{"compound": "P2SSe2", "space_group": "R-3m", "system": "on the lattice of As2SSe2", "method": "N12", "density of electronic states g(E) within roughly 0.2 eV on either side of the Fermi level [states/eV per atom]": 0.153}
{"compound": "Mg2Si2P3As", "space_group": "C2", "method": "PET-OMAD-S (machine-learned potential)", "remark": "without LO-TO splitting", "maximum zone-center phonon frequency (no LO-TO splitting) [cm^-1]": 473}
{"compound": "Cu3TaSe4", "space_group": "P-43m", "system": "in the Cu3AsSe4 lattice", "method": "DFT-LDA", "calculated minimum direct energy gap [eV]": 0.801}
{"compound": "InAl3P3As", "space_group": "Pmm2", "system": "+1.5% biaxial strain in (001), no Poisson relaxation", "method": "HISS", "calculated bandgap [eV]": 2.44}
{"compound": "1T-VSe2", "system": "under biaxial strain of +0.8% in the (0001) plane", "method": "DFT (PBEsol)", "net spin moment [μB per atom]": 0.24}
{"compound": "Cu3Al5", "space_group": "P-6m2", "system": "in the Ag3Al5 lattice", "method": "r2SCAN meta-GGA", "mean distance to the closest neighbouring atom [Å]": 2.712, "average of the 12 shortest interatomic distances from the Cu site [Å]": 2.787}
{"compound": "KLi2F3", "space_group": "Immm", "system": "under biaxial strain of -0.8% in the (010) plane", "method": "HSE06 hybrid DFT", "remark": "without LO-TO splitting", "maximum zone-center phonon frequency (no LO-TO splitting) [cm^-1]": 486}
{"compound": "Rb2MgZnF6", "space_group": "Fm-3m", "method": "WC", "formation energy per atom [eV per atom]": -3.06}
{"compound": "L12 Fe3Pt", "system": "under biaxial strain of +1.5% in the (111) plane", "method": "r2SCAN meta-GGA", "lowest zone-center optical phonon frequency (negative if imaginary) [cm^-1]": 137.3}
{"compound": "RbCeS2", "space_group": "R-3m", "expt.": "volume = 29.77 Å³/atom (293 K, diffraction)", "method": "BEEF-vdW", "V/N [Å³ per atom]": 30.6}
{"compound": "LaMn2Si2", "space_group": "I4/mmm", "expt.": "ordered moment = 2.4 μB (for Mn, roughly, the total moment in a canted structure, at 2 K, by neutron diffraction)", "method": "r2SCAN meta-GGA", "density of electronic states g(E) within roughly 0.2 eV on either side of the Fermi level [states/eV per atom]": 0.634, "spin polarisation in the vicinity of the Fermi level [%]": -43.61, "largest on-site spin moment [μB]": 2.512}
{"compound": "CsGeSe3", "space_group": "P-1", "method": "TASK", "calculated minimum direct energy gap [eV]": 2.305}
{"compound": "Ta3W6NbMo2", "space_group": "Immm", "method": "DFT (PBEsol)", "B0 [GPa]": 277}
{"compound": "MnSnS4", "space_group": "P2/m", "system": "+3% shear strain between [010] and [001]", "method": "r2SCAN meta-GGA", "net spin moment [μB per atom]": 0.50}
{"compound": "SnSi4O9", "space_group": "C2", "method": "HSE06 hybrid DFT", "remark": "doubtful: it includes the strain energy of another functional's geometry", "formation energy per atom [eV per atom]": -2.56}
{"compound": "SrMgAu2Sn", "space_group": "I-4m2", "method": "SevenNet-0 (machine-learned potential)", "lowest zone-center optical phonon frequency (negative if imaginary) [cm^-1]": 38.45}